1. GaCuBeS<sub>3</sub> (Cm, No. 8): GGA-PBEsol K<sub>0</sub> 91 GPa
2. Cs<sub>2</sub>TeBr<sub>4</sub>I<sub>2</sub> (I4/mmm, No. 139): r²SCAN cell volume per atom 40.9 Å³/atom
3. ordered Zn<sub>2</sub>AsI<sub>0.5</sub>Br<sub>0.5</sub> (I-4, No. 82), (100)-plane biaxial strain: +1.6%, cell clamped out of plane: r²SCAN lowest optical-branch frequency at the BZ center (negative for an imaginary mode) 10.52 1/cm, ⟨ε<sub>∞</sub>⟩ 6.605, n<sub>avg</sub> (long-wavelength limit, mean over directions) 2.570
4. Sr2Sb2O2S3 (C2/m), +2.4% biaxial strain in the (001) plane: LDA calculated band-gap energy 0.96 eV [experimental value: unstrained Sr2Sb2O2S3 (P21/c): band gap 2.44 eV (powder, diffuse reflectance)]
5. cadmium oxide (R3m, No. 160), uniaxially strained by -2% along [0001]: GGA-PBEsol total energy per atom referenced to zero strain 1.002 meV atom⁻¹, tension-positive uniaxial stress -1.024 GPa
6. In<sub>4</sub>BSb<sub>5</sub> (Imm2, No. 44), (001)-plane biaxial strain: +1%, cell clamped out of plane: GGA-PBEsol calculated band-gap energy 0.00 eV
7. ordered K<sub>0.25</sub>Rb<sub>0.75</sub>IBr<sub>0.5</sub>Cl<sub>0.5</sub> (P1, No. 1): HSE cell volume per atom 44.4 Å³/atom
8. zinc-blende Si<sub>0.5</sub>Ge<sub>0.5</sub>, uniaxially strained by +3.6% along [001]: r²SCAN calculated lowest direct bandgap 1.804 eV
9. SnCdSeTe (R-3m, No. 166): PET-OMat-S (machine-learned potential) K<sub>0</sub> 46 GPa
10. LaTeF (P4/nmm): r²SCAN K<sub>0</sub> 71 GPa
11. Li<sub>4</sub>WTa<sub>5</sub> (Cmmm, No. 65): MACE-MPA-0 (machine-learned potential) (remark: doubtful: it relaxed to a cell whose proportions differ from the given one's by over 8%) cell volume per atom 17.8 Å³/atom
12. ordered In<sub>0.25</sub>Al<sub>0.75</sub>P<sub>0.75</sub>As<sub>0.25</sub> (P3m1, No. 156): HSE calculated lowest direct bandgap 2.362 eV